Computed values

Experimentally, CsGaS2 (C2/c) has a volume of 30.83 Å³/atom (diffraction).
Q: What does r²SCAN give for CsGaS₂ [R3̄m]?
A: The V/N is 24.0 A^3/atom.